Computed values

PBEsol run on AgIn [Imma, orthorhombic] (remark: doubtful) finished: E − E(R-3m ordering) = 1.513 meV atom⁻¹
PET-OMat-S (machine-learned potential) run on CoCuNiSn [F-43m, cubic] (remark: without LO-TO splitting) finished: highest phonon wavenumber at q = 0 (without LO–TO splitting) = 215 1/cm
PBE+D3 run on Ca5ZnO6 [P-6m2, hexagonal] finished: me* = 0.48 m₀
SevenNet-l3i5 (machine-learned potential) run on awaruite (FeNi3) finished: shear modulus (VRH average) = 85.63 GPa, VRH Young's modulus = 224.3 GPa, C11 = 266.0 GPa, C12 = 161.7 GPa, C44 = 119.4 GPa, Voigt-Reuss-Hill Poisson ratio ν_VRH = 0.310; vs experimental value: C11 246 GPa (298 K), C12 148 GPa (298 K), C44 123 GPa (rectangular parallelepiped resonance)
PBE+D3(BJ) run on 1T-SnSe2, +1% strain applied along the [11-20] axis finished: lowest ω_opt(Γ) (< 0 if imaginary) = 123.3 1/cm
PBE0@PBE run on Li8S3O [Pm-3m, cubic] finished: calculated Eg^dir = 4.736 eV
PBEsol run on HfSnSi2O8 [I-4m2] finished: harmonic average of the effective mass of holes over crystal directions = 2.337 m₀
PBEsol run on B2 IrAl finished: atomic volume = 13.4 Å3/atom
r²SCAN run on W4Mo3N7 [P-6m2, hexagonal], ordering with P-6m2 symmetry, 21% of pairs unlike finished: calculated E_gap = 0.00 eV
EAM (force field) run on Al2Mo [Fm-3m, cubic] finished: atomic volume = 21.2 Å3/atom
MACE-MPA-0+D3(BJ) (machine-learned potential) run on B4 MgO, -2.4% axial strain along [1-100] at fixed cross-section finished: strain energy per atom = 4.512 meV atom⁻¹, uniaxial stress (+ tensile, − compressive) = -5.119 GPa
LDA run on AlAsS2Se2 [P-4, tetragonal], +2% axial strain along [110] at fixed cross-section finished: calculated Eg^dir = 1.120 eV
TPSS run on cubic LaAlO3 [Pm-3m], -4.5% uniaxial strain along [111] finished: calculated Eg^dir = 3.306 eV; vs experimental value: unstrained LaAlO3 (R-3c): band gap 5.6 eV (single crystal, optical measurement)
LDA run on Ta3Al5 [Pmmm, orthorhombic] finished: electronic density of states near the Fermi level (within about 0.2 eV) = 0.505 states/eV per atom
HSE06@PBE run on NaAsSSe [R3m, rhombohedral], with the lattice vectors of NaSbSSe finished: calculated E_gap = 1.15 eV
PBE+D3(BJ) run on 1T-HfS2 [P-3m1, trigonal], +2.4% biaxial (0001) strain at constant perpendicular cell length (remark: without LO-TO splitting) finished: highest phonon wavenumber at q = 0 (without LO–TO splitting) = 319 1/cm; vs experimental value: unstrained HfS2 (1T, P-3m1): highest zone-centre phonon 337.4 cm⁻¹ (single crystal, 300 K, Raman scattering)